First-principles data

Compound, Symmetry, lab value, Theory, V/N [A^3/atom]
orthorhombic PbTeS₃, P2₁2₁2₁, -, DFT-r2SCAN, 28
hexagonal Li₃RhPd₂, P6̄m2, -, DFT-r2SCAN, 14
Na5SnSb, R3m, -, DFT-r2SCAN, 27
eta-Ti3N2, R-3m, -, DFT-r2SCAN, 11
hexagonal SnNbSe₂, P6̄m2, -, r2SCAN+rVV10, 23
monoclinic Zn₂P₂S₆, C2/m, -, HSE06+D3, 19
trigonal TiVB₂P, P3m1, -, DFT-r2SCAN, 10
tetragonal KSrBi₂O₆, I4̄2m, -, DFT-r2SCAN, 15
Li2ScAl, Fm-3m, -, DFT-r2SCAN, 17
orthorhombic K₄MgZnO₄, I222, -, DFT-HSE06, 17
hexagonal BaPtAs, P6₃/mmc, -, DFT-r2SCAN, 26
YPtH3, Pm-3m, -, DFT-PBEsol, 10
monoclinic ZnN₄H₈Cl₂, C2/m, volume = 9.44 Å³/atom (diffraction), r2SCAN+D4, 9
cubic Y₃InBr₃, Pm3̄m, -, r2SCAN+rVV10, 29
trigonal Li₂PdZnGa₂, P3̄m1, -, DFT-r2SCAN, 14
trigonal SrHgSbH, P3m1, -, DFT-r2SCAN, 24
monoclinic Ba₂FeIO₆, Cm, -, DFT-r2SCAN, 15
CsScSe2, R-3m, -, r2SCAN+rVV10, 29
tetragonal LaRuOsGe₂, I4̄m2, -, r2SCAN+rVV10, 19
rhombohedral Zr₄C₃Se, R3̄m, -, DFT-r2SCAN, 15
tetragonal LaIr₂Ge₂, P4/nmm, -, DFT-r2SCAN, 19
PdGaAl, Pnma, -, DFT-r2SCAN, 17
ZrO2, Pbcn, ZrO2 (P21/c): volume = 11.70 Å³/atom (diffraction), DFT-r2SCAN, 12
orthorhombic CeCl₂F₆, Immm, -, r2SCAN+rVV10, 16